Simulation summary

| Formula | Symmetry | Functional | Average volume per atom [Å³ per atom] | measured |
|---|---|---|---|---|
| CeB6 | Pm-3m | DFT-r2SCAN | 10.0 | volume 10.11 Å³/atom (100 K, diffraction) |